First-principles data

tetragonal BeMg₂ZnS₄ (#111) by hybrid DFT (HSE06) → theoretical Eg 4.31 eV
rhombohedral NaLaIn₂Cl₆ (#146) by DFT-PBEsol (remark: without LO-TO splitting) → highest phonon wavenumber at q = 0 (without LO–TO splitting) 251 cm-1
tetragonal Co₄Pd₃Pt (#139) by DFT (r2SCAN) → total magnetic moment per atom 1.24 μ_B/atom
monoclinic Au₂Te₂S (#12) by DFT (r2SCAN) → density of electronic states g(E) within roughly 0.2 eV on either side of the Fermi level 0.199 states/eV per atom
monoclinic Ag₂MgSnS₃Se (#8) by DFT (r2SCAN) → conduction-band effective mass 0.17 m0
monoclinic Bi₃SbSe₄Te₂ (#8) by rVV10 → frequency of the highest optical mode at Γ in the computed cell 162.1 cm-1, excess enthalpy over a mechanical mixture of R3m Sb₂Se₂Te and R3m Bi₂Se₂Te 5.682 meV atom⁻¹
rhombohedral Pb₃Ge₂S₂Se₃ (#160) by LC-ωPBE → theoretical smallest valence-to-conduction band gap at the same k-point 4.818 eV
rhombohedral LiThNSe (#166), +4.5% [112̄0]/[11̄00] shear strain by MACE-MPA-0+D3(BJ) (machine-learned potential) (remark: without LO-TO splitting) → highest phonon wavenumber at q = 0 (without LO–TO splitting) 552 cm-1
ScBiO3 (C2/m) by hybrid DFT (HSE06) → volume per atom 14.3 Å^3/atom; vs lab value: ScBiO3 (C2): volume 13.73 Å³/atom (diffraction)
tetragonal V₇W (#139) by PET-OMat-S (machine-learned potential) → elastic stiffness c44 12.05 GPa, Voigt-Reuss-Hill Poisson ratio ν_VRH 0.437, polycrystalline longitudinal elastic wave velocity vl 5.089 km s⁻¹, transverse elastic wave velocity in the polycrystal 1.698 km s⁻¹, Debye characteristic temperature from elastic data 239.9 K
orthorhombic CN (#58) by PET-OMAD-S (machine-learned potential) → volume per atom 6.2 Å^3/atom
orthorhombic Ge₃Si₃C₂ (#25), 4.5 GPa by DFT-PBEsol → theoretical Eg 0.00 eV
monoclinic Ba₂HfZrP₄ (#10) by BEEF-vdW → formation energy per atom -1.16 eV per atom
tetragonal SrHfPdAs₂ (#119) by DFT (r2SCAN) (remark: doubtful: the gap is so narrow that the bands may be crossed or inverted) → theoretical smallest valence-to-conduction band gap at the same k-point 0.159 eV
Sr2Zn (I4/mmm) by DFT-PBEsol → Hill shear modulus 15.04 GPa, Young's modulus E in the Hill approximation 36.20 GPa, elastic stiffness c11 45.33 GPa, elastic stiffness c12 8.17 GPa, elastic stiffness c13 10.41 GPa, elastic stiffness c33 35.23 GPa
rhombohedral Si₂Br (#166), at the lattice parameters of Si₂Cl by DFT (LDA) → theoretical smallest valence-to-conduction band gap at the same k-point 1.380 eV
rhombohedral H₄GeNCl₃ (#146) by DFT (LDA) → min. optical phonon freq. at Γ (imag. as negative) 59.64 cm-1
rhombohedral BaAg₂Al (#166) by DFT (r2SCAN) → density of electronic states g(E) within roughly 0.2 eV on either side of the Fermi level 0.521 states/eV per atom, average vF 6.015 10⁵ m/s, isotropically averaged Drude plasma energy 5.146 eV, in-plane Drude plasma frequency 6.139 eV, c-axis Drude plasma frequency 2.018 eV, (ρλ)_avg over directions 15.63 10⁻¹⁶ Ω m²
Cs2SeI4 (I4/mmm), +2.4% biaxial strain in the (001) plane by hybrid DFT (HSE06) (remark: without LO-TO splitting) → highest phonon wavenumber at q = 0 (without LO–TO splitting) 136 cm-1
tetragonal Al₄P₃As (#115), +2% isotropic strain within the (001) plane by DFT (r2SCAN) (remark: without LO-TO splitting) → highest phonon wavenumber at q = 0 (without LO–TO splitting) 453 cm-1
perovskite GdScO₃, uniaxial strain ε = -2% along [001] by MACE-MPA-0 (machine-learned potential) → energy relative to the unstrained structure 3.284 meV atom⁻¹, σ (uniaxial, tension positive) -4.050 GPa
trigonal YIrCoO₆ (#149) by DFT-PBEsol (remark: not the ground state) → ρ 6.982 g/cm³, nearest-neighbor distance averaged over all atoms 1.920 angstrom, a-axis lattice constant 4.991 angstrom, lattice parameter c 4.807 angstrom, ⟨d⟩ from the Y site to its 6 NNs 2.270 angstrom
MgZnSe2 (P-4m2) by DFT (r2SCAN) → a-axis lattice constant 4.094 angstrom, lattice parameter c 5.828 angstrom, ρ 4.209 g/cm³, nearest-neighbor distance averaged over all atoms 2.493 angstrom, minimum first-shell distance around Mg 2.554 angstrom, longest Mg bond length in the first coordination shell 2.554 angstrom
monoclinic Sc₄PAsBiSb (#10) by PET-OMat-S (machine-learned potential) → formation energy per atom -1.09 eV per atom